r2SCAN gives BaNiSi (space group Pnma) an atomic volume of 25.6 Å³/atom. r2SCAN+rVV10 gives Ca3Pb2Bi2O12 (space group R-3) an atomic volume of 14.2 Å³/atom. r2SCAN+rVV10 predicts that Al4Hf3S12 (space group C2/m) has an atomic volume of 22.5 Å³/atom. r2SCAN gives BaY2NiO5 (space group Immm) an atomic volume of 13.6 Å³/atom. Measurements on it find a volume of 13.65 Å³/atom (diffraction). r2SCAN predicts that PaPd3B (space group Pm-3m) (no spin) has an atomic volume of 16.2 Å³/atom. r2SCAN gives CaLuPd2 (space group Fm-3m) an atomic volume of 20.5 Å³/atom. r2SCAN predicts that ScRh2Te4 (space group C2/m) has an atomic volume of 24.8 Å³/atom. r2SCAN+rVV10 predicts that Zr2MoRh (space group Fm-3m) has an atomic volume of 17.7 Å³/atom. PBE predicts that TiPS (space group Immm) has an atomic volume of 15.5 Å³/atom. r2SCAN predicts that Ti3N2 (space group I4/mmm) has an atomic volume of 11.2 Å³/atom. r2SCAN gives BaZnOS (space group P63mc) an atomic volume of 21.5 Å³/atom. Experimentally, BaZnOS (Cmcm) has a volume of 19.47 Å³/atom (240 K, diffraction). r2SCAN+rVV10 gives YBiO4 (space group P2/c) an atomic volume of 13.0 Å³/atom. r2SCAN gives ThCr2Si2-type LaNi2As2 an atomic volume of 17.4 Å³/atom. r2SCAN predicts that Tb2Ni2In (space group Cmmm) has an atomic volume of 20.3 Å³/atom. PBE predicts that ZrRh2Te (space group P4/nmm) has an atomic volume of 21.6 Å³/atom. r2SCAN gives Np3Sn5Si2 (space group Cmmm) an atomic volume of 24.4 Å³/atom. r2SCAN gives elpasolite Cs2KGaF6 an atomic volume of 18.1 Å³/atom. r2SCAN gives RbInW2O8 (space group P-3m1) an atomic volume of 18.9 Å³/atom. As measured, it has a volume of 18.70 Å³/atom (diffraction). r2SCAN predicts that HeLa2B12 (space group I4/mmm) (nonmagnetic calculation) has an atomic volume of 9.9 Å³/atom. PBEsol gives SmFe2B2 (space group Fddd) an atomic volume of 12.2 Å³/atom. r2SCAN+rVV10 predicts that RbSnCl3 (space group Pnma) has an atomic volume of 29.0 Å³/atom. r2SCAN predicts that InSnF3 (space group P212121) has an atomic volume of 20.1 Å³/atom. r2SCAN predicts that Ni2PdSb3Te (space group P3m1) has an atomic volume of 20.4 Å³/atom. r2SCAN predicts that Mg5OsP2H6 (space group R-3m) has an atomic volume of 12.4 Å³/atom. r2SCAN gives NiBe (space group Pm-3m) an atomic volume of 8.7 Å³/atom. PBE predicts that CaAu (space group P21/m) has an atomic volume of 25.8 Å³/atom. r2SCAN gives Cs2PdF6 (space group Fm-3m) an atomic volume of 20.4 Å³/atom. As measured, it has a volume of 20.25 Å³/atom (diffraction). PBE gives B1 LuSe an atomic volume of 22.4 Å³/atom. In experiments on it, the volume is 21.67 Å³/atom (diffraction). r2SCAN predicts that LiBi2Te4 (space group R-3m) has an atomic volume of 32.1 Å³/atom. r2SCAN predicts that PbHfO3 (space group I4/m) has an atomic volume of 17.0 Å³/atom. Experiment gives PbHfO3 (Pbam) a volume of 14.10 Å³/atom (100 K, diffraction). r2SCAN+rVV10 gives PbSe3 (space group I4/mcm) an atomic volume of 27.4 Å³/atom. r2SCAN+rVV10 gives LiTiON (space group P-3m1) an atomic volume of 10.1 Å³/atom.